Computed values

Calculations on a Cu substitutional on Mn (Cu_Mn) in PtMn₂Cr (P4/mmm, no. 123) (with 6.25% copper) with DFT (PBEsol) (remark: doubtful) yield a density of states within about 0.4 eV of the Fermi energy of 0.914 states/eV per atom, an electron spin polarization in an energy window around EF of -28.09 %, a net spin magnetization integrated over the cell of 13.86 Bohr magnetons and a maximum local spin moment of 2.480 Bohr magnetons.
Calculations on ZnBe₃O₄ (I-42m, no. 121) with MACE-MPA-0 (machine-learned potential) yield a cell volume per atom of 8.2 A^3/atom.
Calculations on PdRuTi₄ (P4/mmm, no. 123) with DFT (PBEsol) (remark: without LO-TO splitting) yield a highest-frequency Γ mode without LO–TO splitting of 331 cm-1.
With r2SCAN meta-GGA, we obtain for neutral H at an interstitial site (Hᵢ) in Bi₂RuSc₆ (P-62m, no. 189) (simulation box of 27 atoms) a density of states within about 0.4 eV of the Fermi energy of 0.812 states/eV per atom.
With r²SCAN+rVV10, we obtain for a Pb substitutional on Al (Pb_Al) in AlZn₂LiO₄ (I-42m, no. 121) (1 out of 5) a net spin magnetization integrated over the cell of 1 Bohr magnetons and a maximum local spin moment of 0.167 Bohr magnetons.
With MACE-MPA-0 (machine-learned potential), we obtain for Ni₄ZrSc₂Si₄ (Immm, no. 71) a Voigt–Reuss–Hill shear modulus of 91.38 GPa, a VRH Young's modulus of 226.7 GPa and a νH of 0.240.
With r²SCAN+rVV10, we obtain for the (11-20) surface of TaNiSi (R-3m) (3.9 Å film) a density of states within about 0.2 eV of the Fermi energy of 0.859 states/eV per atom.
Calculations on the (101) surface of Rh₂BaB₂ (I4/mmm, no. 139) (film thickness 7.3 Å) with DFT (PBEsol) (remark: doubtful) yield a density of states within about 0.2 eV of the Fermi energy of 0.380 states/eV per atom.
With r2SCAN meta-GGA, we obtain for a substitutional In impurity (In_Ni) in Ni (1 out of 27) (remark: doubtful: it includes the strain energy of another functional's geometry) a ΔE_sub of 0.53 eV.
With SevenNet-l3i5 (machine-learned potential), we obtain for CdHg4SSe4 (Imm2) a bulk modulus of 45 GPa.
Calculations on a neutral In-site vacancy (V_In) in Cu3Au-type InSc₃ (32-atom supercell, Sc-rich conditions) with DFT (PBEsol) yield an E_f of 2.56 eV.
Calculations on Zr₄AsSe₅ (C2/m, no. 12) with DFT-LDA yield a calculated band gap of 0.00 eV.
With r2SCAN meta-GGA, we obtain for a neutral Sr-site vacancy (V_Sr) in SrCsF₃ (P4/mbm, no. 127) (simulation box of 30 atoms) an avg. 1NN radial relaxation around the defect (+ outward, − inward) of 0.057 Å and a maximum atomic displacement in the host lattice of 0.928 Å.
Calculations on NiPd₃Si₄ (Pm, no. 6) with DFT-LDA yield a density of states within about 0.4 eV of the Fermi energy of 0.294 states/eV per atom.
Calculations on the (001) surface of Al₈Ir₂W (Immm, no. 71) (film thickness 16.5 Å) with HSE06 hybrid DFT yield a calculated band gap of 0.00 eV.
With r2SCAN meta-GGA, we obtain for Al₃CuY₂ (P3m1, no. 156) a density of states within about 0.4 eV of the Fermi energy of 0.432 states/eV per atom.
With HSE06 hybrid DFT, we obtain for the (001) surface of Pt₄CaGe₂ (P4₂/mnm, no. 136) (film thickness 3.9 Å) a vacuum work function of 4.14 eV.
With PBEsol0, we obtain for HfPbO₃ (R3m, no. 160) a calculated maximum bandgap in the neighbourhood of the Fermi energy of 4.730 eV and a calculated energy separation between the highest filled and lowest empty states of 4.730 eV. In the lab, HfPbO3 (perovskite, Pbam) shows a band gap of 3.4 eV (optical measurement).
Calculations on a Ge substitutional on Bi (Ge_Bi) in BiRh₃Mg₃ (R-3m, no. 166) (1 out of 4) with HSE06 hybrid DFT yield a density of states within about 0.4 eV of the Fermi energy of 0.293 states/eV per atom.
With RS-DDH, we obtain for BiAgLi₂Cl₆ (R3, no. 146) a calculated maximum bandgap in the neighbourhood of the Fermi energy of 5.059 eV and a calculated energy separation between the highest filled and lowest empty states of 5.059 eV.
With DFT (PBEsol), we obtain for Pt₃Co₄ (I4/mmm, no. 139) a net magnetic moment μ of 1.12 μ_B/atom.
With r2SCAN meta-GGA, we obtain for an As substitutional on Bi (As_Bi) in BiInNa₂I₆ (R3, no. 146) (1 out of 4) a ΔE_sub of 1.55 eV.
With PET-OMat-S (machine-learned potential), we obtain for RuCoCu2 (P4/mmm) a bulk modulus of 182 GPa.
With HSE06 hybrid DFT, we obtain for Sn₃SiSe₅O₃ (C2, no. 5) (remark: doubtful: it includes the strain energy of another functional's geometry) a mixing energy relative to Sn₃SiO₈ and Sn₃SiSe₈ in the C222 structure of 306.8 meV/atom.
Calculations on La3IrPt (C2/m) with optB88-vdW (remark: doubtful: it includes the strain energy of another functional's geometry) yield an enthalpy of formation of -0.81 eV per atom.
Calculations on the (100) surface of Cu₂Rh₅Mn (I4/mmm, no. 139) (film thickness 7.5 Å) with r2SCAN meta-GGA yield a net magnetic moment μ of 0.35 μ_B/atom.
Calculations on HgZn4S4Se (Cm) with HSE03 yield a calculated maximum bandgap in the neighbourhood of the Fermi energy of 1.681 eV and a calculated energy separation between the highest filled and lowest empty states of 1.681 eV.
With r2SCAN meta-GGA, we obtain for an Ag substitutional on Au (Ag_Au) in Zn₂AuLaGe (I4mm, no. 107) (1 out of 5) a density of states within about 0.4 eV of the Fermi energy of 0.361 states/eV per atom.
With HSE06 hybrid DFT, we obtain for the (110) surface of Al₄NiRh₂Ru (P4mm, no. 99) (film thickness 4.2 Å) a calculated band gap of 0.00 eV.
Calculations on a Pt substitutional on Pd (Pt_Pd) (site 2 of 3) in SnPd₄Ba₂Sb₃ (C222, no. 21) (1 out of 12) with r²SCAN+rVV10 yield a density of states within about 0.4 eV of the Fermi energy of 0.489 states/eV per atom.
With r2SCAN meta-GGA, we obtain for a Cl substitutional on O (Cl_O) in SrBaO₂ (P-6m2, no. 187) (1 out of 18) a lattice parameter a of 3.700 Å, a length of lattice vector c of 6.513 Å, an average nearest-neighbor distance at the 6-coordinate dopant site of 2.909 Å and a volume change per atom of 3.083 %.
With r2SCAN meta-GGA, we obtain for a W substitutional on Nb (W_Nb) (next to 8 Nb) in Mo₇Nb₉ (Pm-3m, no. 221) (1 out of 18) a ΔE_sub of -0.05 eV.